Simulation summary

Zn2GeO4 (space group Pbam) | r²SCAN | density 6.451 g/cm³ | mean distance to the nearest neighbour 1.921 Å | lattice constant a 4.997 Å | lattice constant b 9.512 Å | lattice constant c 2.896 Å | mean distance from the Ge site to its 6 nearest neighbours 1.907 Å; vs experiment: Zn2GeO4 (R-3): density = 4.823 g/cm³
In$_{2}$Pd$_{3}$ (space group P-3m1) | r²SCAN | density 9.667 g/cm³ | mean distance to the nearest neighbour 2.708 Å | lattice constant a 4.463 Å | lattice constant c 5.467 Å | mean distance from the Pd site to its first shell of neighbours 2.841 Å
ordered ScSe$_{0.5}$Te$_{0.5}$ (space group R3m) | r²SCAN | density 5.327 g/cm³ | mean distance to the nearest neighbour 2.817 Å | lattice constant a 3.874 Å | lattice constant c 21.33 Å | mean distance from the Te site to its 6 nearest neighbours 2.921 Å
Cd$_{5}$SSe$_{2}$Te$_{2}$ (space group R3m) | r²SCAN | density 6.855 g/cm³ | mean distance to the nearest neighbour 2.875 Å | lattice constant a 4.091 Å | lattice constant c 50.51 Å | mean distance from the Cd site to its 6 nearest neighbours 2.903 Å
ZnCd$_{2}$Se$_{3}$ (space group Imm2) | r²SCAN | density 5.475 g/cm³ | mean distance to the nearest neighbour 2.522 Å | lattice constant a 4.203 Å | lattice constant b 12.67 Å | lattice constant c 6.003 Å | mean distance from the Zn site to its 4 nearest neighbours 2.471 Å
Zn$_{3}$HgSe$_{3}$Te (space group P3m1) | r²SCAN | density 6.120 g/cm³ | mean distance to the nearest neighbour 2.509 Å | lattice constant a 4.163 Å | lattice constant c 13.76 Å | mean distance from the Hg site to its 4 nearest neighbours 2.642 Å
Cs2KMoBr6 (space group Fm-3m) | HSE | density 3.851 g/cm³ | mean distance to the nearest neighbour 2.948 Å | lattice constant a 11.49 Å | mean distance from the Br site to its first shell of neighbours 2.598 Å
GaTaTiC (space group P-3m1) | r²SCAN | density 9.279 g/cm³ | mean distance to the nearest neighbour 2.306 Å | lattice constant a 3.086 Å | lattice constant c 13.48 Å | mean distance from the Ti site to its 3 nearest neighbours 2.115 Å
Ga3P3Te4Se2 (space group P-1) | GGA-PBEsol | density 5.974 g/cm³ | mean distance to the nearest neighbour 2.731 Å | lattice constant a 6.857 Å | lattice constant b 6.906 Å | lattice constant c 6.954 Å | mean distance from the P site to its 6 nearest neighbours 2.779 Å
orthorhombic potassium metatitanate (space group Imm2, #44) | r²SCAN | density 3.095 g/cm³ | mean distance to the nearest neighbour 2.109 Å | lattice constant a 2.997 Å | lattice constant b 10.79 Å | lattice constant c 5.774 Å | mean distance from the K site to its 6 nearest neighbours 2.721 Å; vs experiment: K2TiO3 (orthorhombic, Cmcm): density = 3.1 g/cm³ (298 K)
Sr2RhZn (space group Amm2) | r²SCAN | density 5.037 g/cm³ | mean distance to the nearest neighbour 2.822 Å | lattice constant a 4.369 Å | lattice constant b 4.522 Å | lattice constant c 11.46 Å | mean distance from the Rh site to its 2 nearest neighbours 2.491 Å
VNbGe4 (space group C2/m) | r²SCAN | density 7.799 g/cm³ | mean distance to the nearest neighbour 2.688 Å | lattice constant a 8.995 Å | lattice constant b 3.328 Å | lattice constant c 6.648 Å | β of the conventional cell 111.6 °
Pd2Si (space group P4/nmm) | r²SCAN | density 9.137 g/cm³ | mean distance to the nearest neighbour 2.355 Å | lattice constant a 3.755 Å | lattice constant c 6.212 Å | shortest distance from Pd to another atom 2.308 Å; vs experiment: Pd2Si (P-62m): density = 9.59 g/cm³
RbNCO (space group R3m) | HSE | density 2.258 g/cm³ | mean distance to the nearest neighbour 1.641 Å | lattice constant a 4.454 Å | lattice constant c 16.37 Å | mean distance from the Rb site to its 6 nearest neighbours 2.990 Å
Ga$_{6}$Se$_{5}$S (space group Cm) | r2SCAN+D3(BJ) | density 4.849 g/cm³ | mean distance to the nearest neighbour 2.411 Å | lattice constant a 6.469 Å | lattice constant b 11.20 Å | lattice constant c 8.273 Å | β of the conventional cell 105.1 °
Au$_{2}$TiSc (space group P4/mmm) | r²SCAN | density 11.03 g/cm³ | mean distance to the nearest neighbour 2.865 Å | lattice constant a 3.376 Å | lattice constant c 6.428 Å | mean distance from the Au site to its 13 nearest neighbours 3.044 Å
SnInCu (space group Ima2) | r²SCAN | density 8.207 g/cm³ | mean distance to the nearest neighbour 2.788 Å | lattice constant a 5.414 Å | lattice constant b 6.635 Å | lattice constant c 6.693 Å | mean distance from the Cu site to its 10 nearest neighbours 2.811 Å
In$_{2}$Ba$_{3}$As$_{2}$P$_{2}$ (space group C2) | r²SCAN | density 4.991 g/cm³ | mean distance to the nearest neighbour 2.817 Å | lattice constant a 14.24 Å | lattice constant b 11.05 Å | lattice constant c 7.217 Å | β of the conventional cell 90.20 °
Ga$_{5}$InAs$_{6}$ (space group P3m1) | r²SCAN | density 5.337 g/cm³ | mean distance to the nearest neighbour 2.462 Å | lattice constant a 4.058 Å | lattice constant c 19.92 Å | mean distance from the As site to its 4 nearest neighbours 2.488 Å
GaPtTa (space group P6$_{3}$/mmc) | r²SCAN | density 15.70 g/cm³ | mean distance to the nearest neighbour 2.631 Å | lattice constant a 4.400 Å | lattice constant c 5.624 Å | mean distance from the Ta site to its 14 nearest neighbours 2.890 Å
Ba$_{3}$Br$_{5}$Cl (space group Amm2) | r²SCAN | density 4.641 g/cm³ | mean distance to the nearest neighbour 3.293 Å | lattice constant a 4.832 Å | lattice constant b 14.75 Å | lattice constant c 8.505 Å | mean distance from Br to its 4 nearest neighbours 3.356 Å
Zn$_{2}$CdMg$_{2}$Se$_{5}$ (space group I-4m2) | r²SCAN | density 4.506 g/cm³ | mean distance to the nearest neighbour 2.518 Å | lattice constant a 4.138 Å | lattice constant c 29.55 Å | mean distance from the Se site to its 4 nearest neighbours 2.544 Å
CuNCO (space group Cmcm) | HSE06+D3 | density 3.323 g/cm³ | mean distance to the nearest neighbour 1.381 Å | lattice constant b 10.08 Å | lattice constant c 5.115 Å | mean distance from Cu to its 2 nearest neighbours 1.950 Å
ordered PtSe$_{0.75}$S$_{1.25}$ (space group Pm) | rVV10 | density 7.803 g/cm³ | mean distance to the nearest neighbour 2.459 Å | lattice constant a 6.359 Å | lattice constant b 3.674 Å | lattice constant c 10.90 Å | β of the conventional cell 100.3 °
AuCs$_{2}$Br (space group R3m) | HSE | density 4.483 g/cm³ | mean distance to the nearest neighbour 3.687 Å | lattice constant a 5.089 Å | lattice constant c 26.88 Å | mean distance from the Br site to its 6 nearest neighbours 3.685 Å
ordered Mo$_{0.5}$W$_{1.5}$Ta (space group P2/m) | r²SCAN | density 17.01 g/cm³ | mean distance to the nearest neighbour 2.735 Å | lattice constant a 2.787 Å | lattice constant b 4.527 Å | lattice constant c 7.809 Å | β of the conventional cell 90.16 °
KSeO$_{2}$H (space group P2$_{1}$/m) | GGA-PBEsol | density 3.017 g/cm³ | mean distance to the nearest neighbour 1.847 Å | lattice constant a 4.012 Å | lattice constant b 6.178 Å | lattice constant c 6.842 Å | β of the conventional cell 101.3 °
ZrHfC (space group Pmn2$_{1}$) | r²SCAN | density 9.294 g/cm³ | mean distance to the nearest neighbour 2.288 Å | lattice constant a 3.382 Å | lattice constant b 5.458 Å | lattice constant c 5.454 Å | mean distance from the Zr site to its 3 nearest neighbours 2.325 Å
ordered Cd$_{0.6}$Hg$_{0.4}$Te (space group R3m) | r²SCAN | density 6.465 g/cm³ | mean distance to the nearest neighbour 2.840 Å | lattice constant a 4.644 Å | lattice constant c 56.78 Å | mean distance from the Te site to its 4 nearest neighbours 2.842 Å
BaC$_{2}$N$_{2}$S$_{2}$ (space group C2/c) | r²SCAN | density 2.755 g/cm³ | mean distance to the nearest neighbour 1.543 Å | lattice constant a 10.45 Å | lattice constant b 6.851 Å | lattice constant c 8.540 Å | β of the conventional cell 90.42 °; vs experiment: a = 10.188, b = 6.872, c = 8.522 Å (diffraction, on the paper's own axes)
ordered Sn$_{0.25}$Si$_{0.75}$ (space group R3m) | r²SCAN | density 3.578 g/cm³ | mean distance to the nearest neighbour 2.431 Å | lattice constant a 4.047 Å | lattice constant c 39.84 Å | mean distance from the Sn site to its 4 nearest neighbours 2.546 Å
ordered Zn$_{0.5}$Mg$_{0.5}$O (space group Pmmn) | r²SCAN | density 5.313 g/cm³ | mean distance to the nearest neighbour 2.103 Å | lattice constant a 3.002 Å | lattice constant b 4.233 Å | lattice constant c 5.986 Å | mean distance from Zn to its 6 nearest neighbours 2.133 Å